| Compound | Space group | Case | Theory | Remark | Result | experiment |
|---|---|---|---|---|---|---|
| WTaCuAl5 | P4/mmm | - | PBEsol | doubtful: it includes the strain energy of another functional's geometry | formation energy -0.1 eV/atom | - |
| Ti-Mo-Co compound Ti2Mo4Co7 | #160 | - | MACE-MPA-0 (machine-learned potential) | - | elastic constant C44 68.65 GPa; Poisson's ratio (Hill average) 0.327; longitudinal speed of sound in a polycrystal 5.857 km/s; transverse speed of sound in a polycrystal 2.968 km/s; elastic Debye temperature 424.1 K | - |
| ZnS | R3m | - | PET-MAD-S 1.6 (machine-learned potential) | - | volume 20 Å³/atom | ZnS (8-layer polytype, P63mc): volume = 19.71 Å³/atom (diffraction) |
| PbSi2C3 | P3m1 | - | PBE | - | formation energy 0.5 eV/atom | - |
| Ca2Cu6P5 | I4/mmm | +2% biaxial strain in the (001) plane | PBE | - | calculated band gap 0.0 eV | unstrained Ca2Cu6P5 (I4/mmm): band gap = 0 eV (a metal, no gap) |
| ruthenium manganese cobalt silicide (RuMnCoSi) | #216 | - | MACE-MPA-0 (machine-learned potential) | - | shear modulus (Hill average) 103.5 GPa; Young's modulus (Hill average) 266.7 GPa; elastic constant C11 312.0 GPa; elastic constant C12 159.8 GPa; elastic constant C44 127.2 GPa; Poisson's ratio (Hill average) 0.289 | - |
| AlAs | - | sheet | PBEsol | - | ionization energy 5.4 eV | - |
| KGaSiO4 | #173 | - | WC | - | hole mass (harmonic mean over directions) 2.485 m_e | - |
| ordered PbS0.5Se0.25Te0.25 | #65 | +1% uniaxial strain along [010] | PBE | - | volume 31 Å³/atom | - |
| silver platinum fluoride (Ag2PtF6) | #164 | - | PBE | doubtful | lowest optical phonon at the zone centre (negative if imaginary) -107.1 cm⁻¹ | - |
| Zn3Cr4O6F6 | I-43m | - | r2SCAN | - | net magnetic moment 0.6 μB/atom | - |
| magnesium beryllium selenide (MgBeSe4) | #14 | on the lattice of MgBeTe4 | HSE06@PBE | - | calculated smallest direct gap 1.976 eV | - |
| ordered GeS0.125Se0.375Te0.5 | #6 | - | rev-vdW-DF2 | - | mean electron effective mass 0.24 m_e | - |
| RhNiCu | Fmm2 | - | PBE | - | density 9.790 g/cm³; mean distance to the nearest neighbour 2.487 Å; lattice constant a 2.675 Å; lattice constant b 4.413 Å; lattice constant c 12.94 Å; mean distance from the Rh site to its 14 nearest neighbours 2.746 Å | - |
| Eu2Zn2In | P4/mbm | - | PBE+U | - | largest spin moment on one atom 6.760 μB | - |
| Bi2Al2As3Br3 | - | nanosheet | LDA | - | calculated smallest direct gap 0.948 eV | - |
| titanium tantalum silicide (TiTaSi2) | #6 | at 5 GPa | r2SCAN | - | longest distance from Si to its first shell of neighbours 2.923 Å; change in volume -3.060 % | - |
| indium gold nitride (InAu2N) | #123 | - | SevenNet-l3i5 (machine-learned potential) | doubtful: it relaxed to a cell whose proportions differ from the given one's by over 8% | elastic constant C11 156.9 GPa; elastic constant C12 54.54 GPa; elastic constant C13 22.03 GPa; elastic constant C33 61.60 GPa; elastic constant C44 -8.12 GPa | - |
| ordered Sc0.25Ga0.5Al0.25N | #111 | - | PET-OMat-S (machine-learned potential) | - | formation energy -1.0 eV/atom | - |
| ordered Cd0.5Zn0.5S0.75Se0.25 | #156 | - | PET-OMat-S (machine-learned potential) | - | shear modulus (Hill average) 22.43 GPa; Young's modulus (Hill average) 59.39 GPa; elastic constant C11 85.37 GPa; elastic constant C12 42.87 GPa; elastic constant C13 36.38 GPa; elastic constant C33 105.5 GPa | - |
| lithium oxide | #225 | +2.4% biaxial strain in the (110) plane | PBE+D3 | - | volume 8 Å³/atom | unstrained Li2O (Fm-3m): volume = 8.18 Å³/atom (diffraction) |
| beta-Sn-type indium antimonide | - | +1% biaxial strain in the (001) plane, other dimensions held | PET-OMAD-S (machine-learned potential) | - | energy relative to the unstrained cell 1.963 meV/atom; mean in-plane stress, positive in tension 1.137 GPa | - |
| potassium tantalum oxide (K3TaO8) | #121 | +0.8% biaxial strain in the (001) plane | r2SCAN | - | volume 15 Å³/atom | - |
| strontium manganese molybdenum oxide (Sr2MnMoO6) | #225 | at 4.5 GPa | PBE | doubtful | volume 12 Å³/atom | Sr2MnMoO6 (P21/c) at ambient pressure: volume = 12.81 Å³/atom (diffraction) |
| SrMnO3 | P63/mmc | spins alternating (0001) planes | PBE | - | lattice constant a 5.496 Å; lattice constant c 4.777 Å; density 5.064 g/cm³; mean distance to the nearest neighbour 2.071 Å | - |
| Si7C | #156 | +0.8% uniaxial strain along [11-20] | PBE | - | mean transverse strain -0.179 % | - |
| AlBP2 | P3m1 | - | MACE-MPA-0 (machine-learned potential) | doubtful: it includes the strain energy of another functional's geometry | formation energy 0.0 eV/atom | - |
| lithium thallium tin phosphide (LiTlSnP2) | #115 | - | MACE-MPA-0 (machine-learned potential) | - | lowest optical phonon at the zone centre (negative if imaginary) 36.02 cm⁻¹ | - |
| Fe3CoB4 | Imm2 | - | PBE | - | net magnetic moment 0.5 μB/atom | - |
| iron gallium carbide (Fe6Ga2C) | #123 | - | PBEsol | - | lattice constant a 3.759 Å; lattice constant c 6.994 Å; density 8.173 g/cm³; mean distance to the nearest neighbour 2.166 Å; shortest distance from Ga to its first shell of neighbours 2.558 Å; longest distance from Ga to its first shell of neighbours 2.662 Å | - |
| ordered GaAs0.8Sb0.2 | #8 | - | r2SCAN+D3(BJ) | - | calculated smallest direct gap 0.651 eV | - |
| ordered SnS1.5Se0.5 | #156 | +1.5% biaxial strain in the (0001) plane, other dimensions held | HSE06@PBE | - | calculated smallest direct gap 1.676 eV | - |